formula, symmetry, case, experimental value, theory, result
cubic IrMn3F12, Im-3m, -, -, PBE+U, maximum local spin moment 4.260 μB
Mg2MnV2O8, C2/c, -, -, PBE+U, maximum local spin moment 4.550 μB
orthorhombic Mn2Al4O9, Pbam, -, -, r2SCAN, maximum local spin moment 3.750 μB
L12 Ni3Pd, Pm-3m, -, -, PBEsol, maximum local spin moment 0.703 μB; isotropic Poisson ratio (VRH) 0.311; isotropic aggregate VP 5.768 km/s; aggregate shear-wave velocity VS 3.018 km/s; Debye temperature from elastic constants 445.0 K
TaMoO4, P21/c, +1.12% shear strain between [001] and [010], -, PBE, maximum local spin moment 2.359 μB; energy relative to the unstrained structure 0.413 meV atom⁻¹; shearing stress 1.092 GPa
rhombohedral Ag3Co3CrO8, R-3m, -, -, r2SCAN, maximum local spin moment 2.420 μB
tetragonal ZnFeCoO4, P4122, -, -, r2SCAN, maximum local spin moment 4.120 μB
cubic GdTiO3, Pm-3m, -, -, PBEsol, maximum local spin moment 6.517 μB
trigonal CrVO2F4, P31, -, -, PBE+U, maximum local spin moment 2.180 μB
RbCdCrF6, Imma, -, -, PBE+U, maximum local spin moment 2.900 μB
ilmenite NiTiO3, R-3, -, "ordered moment 2.25 μB (ilmenite, for Ni)", r2SCAN, maximum local spin moment 1.647 μB
rhombohedral BiFeO3, R3c, -, "ordered moment 3.9 μB (for Fe, give or take 0.2, including the spin that spreads onto neighbouring oxygen, at 5 K, by inelastic neutron scattering, on a single crystal)", PBE, maximum local spin moment 3.701 μB